Simulation summary

Calculations on Sn₂Co (I4/mcm) with r2SCAN+SOC yield a volume per atom of 18 A^3/atom. As measured, it has a volume of 18.42 Å³/atom (diffraction).
With r²SCAN, we obtain for ZnRhSc₂ (P4/mmm) a density of electronic states g(E) within roughly 0.2 eV on either side of the Fermi level of 0.521 states/eV per atom.
Calculations on Ag₄PtPd₄ (I4/mmm) (+2% strain along [001], no Poisson relaxation) with GGA-PBEsol yield a lowest optical phonon frequency at Γ (imaginary shown as negative) of 100.4 1/cm.
With HSE, we obtain for InGa3P2Sb2 (P-4m2) (-2% biaxial strain in the (001) plane) a unit cell dimension a of 4.096 angstrom, a unit cell dimension c of 12.04 angstrom, a ρ_calc of 5.176 g cm⁻³, a mean NN distance of 2.503 angstrom, a shortest center-to-vertex distance in the P coordination polyhedron of 2.421 angstrom and a maximum distance from P to its first-shell neighbors of 2.549 angstrom.
With MACE-MPA-0 (machine-learned potential), we obtain for CoRuTa (P6₃/mmc) (-3% uniaxial deformation along [0001]) a strain energy of 15.44 meV/atom and an applied uniaxial stress (σ > 0 for tension) of -11.90 GPa.
With DFT-LDA, we obtain for VCu₂S₄ (P4̄2m) a volume per atom of 19 A^3/atom.
With r²SCAN, we obtain for Al₅P₂As₃ (C2) a m_h* (harmonic average over directions) of 0.309 m0.
With r²SCAN, we obtain for Ti₂HfC (Cmmm) a bulk modulus B of 141 GPa.
Calculations on P4SeTe5 (C2/m) with GGA-PBEsol (remark: doubtful) yield a density of electronic states g(E) within roughly 0.2 eV on either side of the Fermi level of 0.377 states/eV per atom.
With GGA-PBEsol, we obtain for PdV₂SrO₈ (P3̄) an enthalpy of formation of -2.1 eV atom⁻¹.
Calculations on Pb₂AgLiI₆ (R3) (at 4 gigapascals) with r²SCAN yield a relative volume change of -12.87 %.
With HSE, we obtain for GaAuSe₂ (C2) a calculated electronic band gap of 2.3 eV.